With B1WC, we obtain for ZnBeSi2As4 (space group I-4) a theoretical direct gap Eg,dir of 1.847 eV.

Calculations on Ba3In2O6 (space group I4/mmm) with hybrid DFT (HSE06) yield a theoretical direct gap Eg,dir of 2.894 eV.

Calculations on NaLuRuH6 (space group F-43m) with DD-RSH-CAM+SOC yield a theoretical direct gap Eg,dir of 5.109 eV.

Calculations on MoO3-II (space group P21/m) ([001] axis strained uniaxially by -1.5%) with mBJ yield a theoretical direct gap Eg,dir of 3.567 eV. In the lab, MoO3 (orthorhombic alpha-MoO3, Pnma) shows a smallest direct gap of 3.2 eV (nanostructure, diffuse reflectance spectroscopy).

With r²SCAN+rVV10, we obtain for SnSe2 (space group R-3m) a theoretical direct gap Eg,dir of 0.798 eV. In the lab, SnSe2 (CdI2 type, P-3m1) shows a smallest direct gap of 1.62 eV (single crystal, 300 K, forbidden direct transitions, optical absorption edge).

Calculations on YGaCO (space group R-3m) (-3% uniaxial strain along [1-100]) with TPSS yield a theoretical direct gap Eg,dir of 1.566 eV.

Calculations on In2SbGaAlAs5 (space group Cm) ([001] axis strained uniaxially by +4.5%) with GLLB-SC yield a theoretical direct gap Eg,dir of 1.036 eV.

Calculations on Ca3SeC3 (space group Cmmm) (+1.5% uniaxial strain along [010], other dimensions held) with hybrid DFT (HSE06) yield a theoretical direct gap Eg,dir of 1.071 eV, a ΔE vs. the undeformed cell of 2.463 meV/atom and a uniaxial normal stress (compression negative) of 2.459 GPa.

Calculations on KYS2 (space group R-3m) with GAM yield a theoretical direct gap Eg,dir of 3.220 eV.

Calculations on rhombohedral BiFeO3 (space group R3c) ([0001] axis strained uniaxially by -1%) with DD-PBE0 yield a theoretical direct gap Eg,dir of 2.029 eV and a highest spin moment of any atom of 3.883 Bohr magnetons. When BiFeO3 (R3c) is measured, the ordered moment is 3.9 μB (for Fe, give or take 0.2, including the spin that spreads onto neighbouring oxygen, at 5 K, by inelastic neutron scattering, on a single crystal).

With hybrid DFT (HSE06), we obtain for Ba2CN2Cl2 (space group C2/m) a theoretical direct gap Eg,dir of 5.398 eV.

With TM, we obtain for CsKPdGe2 (space group P-6m2) a theoretical direct gap Eg,dir of 0.323 eV.